DFT results

Compound  Symmetry  Case  expt.  Method  Remark  Result
wurtzite gallium(III) nitride  P6₃mc  using the r²SCAN-relaxed structure  band gap = 3.4 eV (wurtzite, optical)  G0W0 from r2SCAN, plus r2SCAN's shift by spin-orbit coupling  -  calculated least direct gap 3.50 eV
tetragonal LaAuSb₂  P4/nmm  -  -  r²SCAN  -  cohesive energy 3.96 eV per atom
ilmenite cobalt metatitanate  -  -  ordered moment = 3.08 μB (ilmenite, for Co, 1.5 K, neutron powder diffraction)  HSE06+D3  D3 may have made this false  spin moment of Co 2.59 μB
cubic cesium lead trichloride  Pm3̄m  -  -  PBE+D3  -  formation energy -1.65 eV per atom
hexagonal chromium gallium carbide (Cr₂GaC)  P6₃/mmc  -  -  revPBE  -  formation energy -0.12 eV per atom
post-perovskite calcium iridate  -  -  -  LAK  -  spin moment of Ir 0.47 μB
B20 PtAl  P2₁3  -  -  PBE+D3  -  volume 14.4 Å³ per atom
monoclinic lithium triniobate (LiNb₃O₈)  P2₁/c  -  -  r²SCAN  -  electronic permittivity 5.16